DFT results

crystal, space group, case, method, remark, result, expt.
Al2As2GaP, P3m1, "(11-20) slab, 7.9 Å film", PBEsol+D3(BJ), doubtful: it includes the strain energy of another functional's geometry, E_surf 1.07 J/m², -
MnP-type ruthenium monoarsenide, -, "(001) slab, 6.3 Å film", r2SCAN, -, E_surf 1.53 J/m², -
SrCdSbF, P4/nmm, "(100) surface, 4.4 Å film", HSE06@PBE, -, calculated lowest direct band-gap energy E_dir 0.893 eV, -
Al2Cl4CrMnO4, Fmm2, "ultrathin sheet, 1 layer", rVV10, -, magnetic moment per atom 0.58 μB per atom, -
Bi2Sb4Se2Te7, P1, "Hf substituting for Bi (next to 2 Se and 4 Te), 1 in 4", revTPSS, doubtful: it includes the strain energy of another functional's geometry, energy of substitution -1.41 eV, -
α-quartz germanium oxide, -, -, PBE, -, V/N 14.4 Å^3/atom, volume = 13.53 Å³/atom (diffraction)
cubic K2SiF6, Fm-3m, "(110) surface, 8.6 Å film", PBEsol, -, E_surf 0.19 J/m², -
MgCdI4, C2/m, -, PET-OMat-S+D3(BJ) (machine-learned potential), -, lowest zone-center optical phonon frequency (negative if imaginary) 45.35 cm^-1, -
ZrWN2O2, Pc, "(010) surface, 15.3 Å film", PBE, -, IP 6.60 eV, -
fcc palladium, -, "substitutional Ga, 1 in 27", PET-OMAD-S (machine-learned potential), -, energy of substitution -2.05 eV, -
InGaAsSb, R3m, "(11-20) surface, 8.8 Å film", PBE, -, E_vac − E_CBM 3.97 eV, -
Zn2SeTe, P3m1, "neutral Se interstitial, 36-atom cell, from the pure elements", LDA, doubtful: it includes the strain energy of another functional's geometry, ΔEf 0.81 eV, -
Sn2Ge2SeTe3, Cm, "(010) surface, 10.8 Å film", PBE, -, mean NN distance 2.765 angstrom; film thickness t from the outermost nuclear positions 8.763 angstrom; shortest interatomic distance 2.635 angstrom, -
AlCu3, P21/m, "Zn on the Al site, 12.5% Zn", r2SCAN+D4, -, D(E) averaged from about 0.4 eV below to about 0.4 eV above EF 0.269 states/eV per atom, -
boron nitride (BN), -, "O on the N site in a sheet, 1 in 16", HSE06, doubtful, total spin magnetic moment of the cell 0.000 Bohr magnetons, -
AsCa6N2Sb, Fm-3m, -, LDA, doubtful: it includes the strain energy of another functional's geometry, mixing energy relative to Ca3NSb and Ca3NAs in the Pm-3m structure 4.787 meV/atom, -
Ga2LiRu, Fm-3m, "(110) slab, 4.3 Å film", MACE-MPA-0 (machine-learned potential), -, E_surf 0.92 J/m², -
Ni2O8SiTiZn2, Imm2, -, PBE+U, doubtful: it includes the strain energy of another functional's geometry, mixing energy relative to Ni4TiSiO8 and Zn4TiSiO8 in the F-43m structure 0.241 meV/atom, -
HfO6SnSr2, I4/m, -, PBEsol, -, lattice parameter a 5.698 angstrom; c-axis lattice parameter 8.221 angstrom; theoretical density 7.073 g/cm³; mean NN distance 2.164 angstrom; mean Sr–neighbor distance (8 nearest neighbors) 2.724 angstrom, -
C15 LaRu2, Fd-3m, -, PBE, -, D(E) averaged from about 0.4 eV below to about 0.4 eV above EF 1.363 states/eV per atom, -
CGeSi2, Pmm2, -, PBE, -, D(E) averaged from about 0.4 eV below to about 0.4 eV above EF 0.113 states/eV per atom, -
quicksilver (Hg), P6/mmm, "(11-20) slab, 5.6 Å film", PBE, -, mean NN distance 3.312 angstrom; film thickness t from the outermost nuclear positions 3.432 angstrom; shortest interatomic distance 3.312 angstrom, -
elemental iron (Fe), -, "(0001) slab, about 10 Å thick, with Ru for the outermost Fe", LDA, -, D(E) averaged from about 0.2 eV below to about 0.2 eV above EF 1.174 states/eV per atom; near-EF spin polarization -2.04 %; largest on-site spin moment 0.439 Bohr magnetons, -
low cristobalite (silicon(IV) oxide), -, "(001) slab, 7.0 Å film", PBEsol, -, IP 8.08 eV, SiO2 (amorphous): ionisation energy = 9.4 eV